Within MACE-MPA-0 (machine-learned potential), a H_{i}⁰ center in YSc4N5 (R-3m) (relative to the pure elements, supercell of 30 atoms) is found to have a formation enthalpy of 0.34 eV.
A Sn_{Ga} center in InGaAl2N4 (Pm) (1 of 4 replaced) was studied in PBE, where its calculated largest energy gap near the Fermi level equals 1.596 eV and its calculated ε(lowest unoccupied) − ε(highest occupied) equals 0.000 eV.
A Mn_{Co} center (next to 6 Co, 1 Ge and 6 Si) in Co4GeSi3 (R3) (1 of 16 replaced) was studied in LDA (remark: doubtful: the moment doesn't fit the electron count, so bands are partly filled on this k-mesh), where its total magnetic moment per cell equals 1.816 μ_B and its maximum site-projected spin moment equals 0.859 μ_B.
Sn3Si (P-4m2) was studied in WC, where its V/N equals 31.2 Å^3/atom.
Within LDA, FeMnSSe(11-20) (R3m) (film thickness 7.0 Å) (remark: doubtful) is found to have a total magnetic moment per atom of 0.93 μB per atom.
Within PET-MAD-S 1.6 (machine-learned potential), Mg6Al3BS12 (Pm) is found to have a bulk modulus B_0 of 51 GPa.
Within r2SCAN, InGaNSb(11-20) (P3m1) (film thickness 7.8 Å) is found to have a conduction band minimum below the vacuum level of 4.42 eV.
Within SevenNet-0+D3(BJ) (machine-learned potential), a 2D form of As2S3 (P2_1/c) (thickness 1 layer) is found to have an E_form of -0.10 eV atom⁻¹.
high-pressure rhombohedral KO3Cl(11-20) (film thickness 17.1 Å) was studied in SevenNet-0 (machine-learned potential), where its γ_surf equals 0.12 J/m².
Within SevenNet-l3i5 (machine-learned potential), LuSiGeNbO8 (I-4m2) is found to have an elastic tensor component C44 of 81.17 GPa, a frequency of the highest optical mode at Γ in the computed cell of 987.1 cm⁻¹, a mixing enthalpy with respect to I-4m2 LuSi2NbO8 and I-4m2 LuGe2NbO8 of -1.049 meV per atom, a Hill-averaged Poisson ratio of 0.316, a polycrystalline longitudinal sound velocity of 7.321 km s⁻¹ and a shear sound speed (polycrystalline) of 3.796 km s⁻¹.
A sheet of GeSe (under -1% of biaxial strain in its plane) was studied in PBE (remark: doubtful), where its valence band maximum below the vacuum level equals 5.59 eV.
Within PBEsol, a V_{B}⁰ center (next to 2 C) in boron carbide (B13C2) (supercell of 30 atoms, under carbon-rich conditions) (remark: doubtful: it includes the strain energy of another functional's geometry) is found to have a formation enthalpy of 0.92 eV.
A F_{O} center (next to 2 Ti) in tetragonal PbTiO3 (P4mm) (1 of 18 replaced) was studied in PBEsol, where its cell length a equals 3.926 angstrom, its cell parameter along the c axis equals 4.046 angstrom, its mean dopant–neighbour distance over the 2 closest atoms equals 2.100 angstrom and its ΔV_atom/V_atom equals -1.701 %.
Within PBE, a V_{Cl}⁰ center in Na3Cl2I (P-3m1) (24-atom supercell) is found to have an average outward relaxation of the first-neighbor shell around the defect of 0.031 angstrom and a largest atomic shift in the host crystal of 0.033 angstrom.
A thin (001)-oriented layer of YSb (approximately 12 Å thick) was studied in PBE, where its electronic DOS in a window of about ±0.2 eV centered on the Fermi energy equals 0.139 states/eV per atom.
Within SevenNet-0 (machine-learned potential), GeZrO4 (P4/nbm) is found to have a V/N of 10.7 Å^3/atom. Experiment gives GeZrO4 (I41/a) a volume of 10.41 Å³/atom (diffraction).